Simulation summary

| Crystal | Symmetry | System | Theory | Remark | Theoretical E$_g$,opt [eV] | lab value |
|---|---|---|---|---|---|---|
| rhombohedral Sb$_2$Te$_3$ | R-3m | using the r2SCAN-rVV10 relaxed structure | r2SCAN+rVV10 with independent particles and G0W0's gap, where absorption reaches 1 per μm | - | 0.60 | band gap = 0.3 eV (rhombohedral) |
| CsLu7Se11 | Cmce | on the r2SCAN+rVV10 structure | G0W0 and the Wannier-Mott model, for the lowest exciton, which may be dark or indirect | estimated for the indirect exciton, with the direct one at 2.81 eV, and with the binding by the Wannier–Mott model | 2.70 | - |
| NaCl-type LiI | - | using the r2SCAN-rVV10 relaxed structure | r2SCAN with spin-orbit coupling, by independent particles and with the shift to HSE06's gap, where absorption reaches 1 per μm | by direct transitions alone, 0.12 eV above the indirect gap | 5.09 | band gap = 5.9 eV |
| NaSmP$_2$S$_6$ | P2$_1$/c | single point on the r2SCAN geometry | G0W0 and the Bethe-Salpeter equation, for the lowest exciton, which may be dark or indirect | estimated for the indirect exciton, with the direct one at 4.00 eV; 4f levels left out | 3.93 | - |
| CsSc(SeO$_3$)$_2$ | Pnma | single point on the r2SCAN geometry | G0W0 and the Bethe-Salpeter equation, for the lowest exciton, which may be dark or indirect | - | 5.88 | optical gap = 5.2 eV (298 K, UV-vis diffuse reflectance) |
| antifluorite K2Se | Fm-3m | on the r2SCAN+rVV10 structure | r2SCAN+rVV10 with independent particles and HSE06's gap, where absorption reaches 1 per μm | by direct transitions alone, 0.14 eV above the indirect gap | 3.20 | - |
| Nb3Se5Cl7 | P21/m | on the r2SCAN+rVV10 structure | G0W0 and the Bethe-Salpeter equation, for the lowest exciton, which may be dark or indirect | - | 1.80 | band gap = 1.49 eV (monoclinic, 300 K) |
| orthorhombic Ag$_2$CrO$_4$ | - | single point on the r2SCAN geometry | G0W0 and the Bethe-Salpeter equation, for the lowest exciton, which may be dark or indirect | estimated for the indirect exciton, with the direct one at 1.82 eV | 1.75 | band gap = 1.76 eV (orthorhombic, powder, UV-vis diffuse reflectance) |
| Gd$_2$CuO$_4$ | I4/mmm | single point on the r2SCAN geometry | r2SCAN with independent particles and r2SCAN's gap, where absorption reaches 1 per μm | by direct transitions alone, 0.91 eV above the indirect gap | 1.22 | band gap = 1.41 eV (powder, diffuse reflectance) |
| β-GeS$_2$ | P2$_1$/c | using the r2SCAN-rVV10 relaxed structure | G0W0 and the Bethe-Salpeter equation, for the lowest exciton, which may be dark or indirect | - | 3.54 | GeS2 (phase not stated): band gap = 3.4 eV |
| β-CdP$_2$ | P4$_3$2$_1$2 | single point on the r2SCAN geometry | r2SCAN with independent particles and G0W0's gap, where absorption reaches 1 per μm | by direct transitions alone, 0.32 eV above the indirect gap | 2.53 | band gap = 2.06 eV (single crystal, 300 K) |
| Na$_2$Zn$_3$(SeO$_3$)$_4$ | C2/c | single point on the r2SCAN geometry | G0W0 and the Bethe-Salpeter equation, for the lowest exciton, which may be dark or indirect | - | 5.15 | - |